Computed values

Crystal & Space group & Case & experimental value & Method & Average volume per atom [A^3/atom] \\
\hline
LaRu$_{3}$As$_{2}$ & P6/mmm & - & - & GGA-PBEsol & 17.1 \\
In$_{3}$Ga$_{3}$Al$_{2}$As$_{8}$ & P3m1 & - & - & GFN1-xTB (tight binding) & 24.1 \\
Ti4S3Se4Te & P3m1 & - & - & rev-vdW-DF2 & 21.5 \\
WMo$_{5}$N$_{6}$ & C2/m & +2% [010] uniaxial strain & - & GGA-PBEsol & 9.9 \\
Ti3Co3B & Fd-3m & - & - & GGA-PBE & 12.7 \\
Sc2AlGaAs4 & P4/mmm & - & - & PET-MAD-S 1.6 (machine-learned potential) & 20.0 \\
orthorhombic ordered In0.25Ga0.25Al0.5N & Pmm2 & - & - & PET-OMAD-S (machine-learned potential) & 11.4 \\
ZrTaAlC & P6$_{3}$mc & - & - & GGA-PBE & 15.7 \\
ZrSiTe & P4/nmm & -2% [110] uniaxial strain & unstrained ZrSiTe (P4/nmm): volume 21.58 Å³/atom (diffraction) & PET-OMAD-S+D3(BJ) (machine-learned potential) & 19.4 \\
La2MoN2O2 & P-6m2 & at 2.5 GPa & - & MACE-MPA-0 (machine-learned potential) & 16.0 \\
Ta$_{4}$Ru$_{2}$N$_{3}$ & C2/m & (001)-plane biaxial strain: +0.75% & - & r²SCAN & 12.9 \\
BaSnHf$_{2}$O$_{6}$ & P4/mmm & - & - & MACE-MPA-0 (machine-learned potential) & 14.6 \\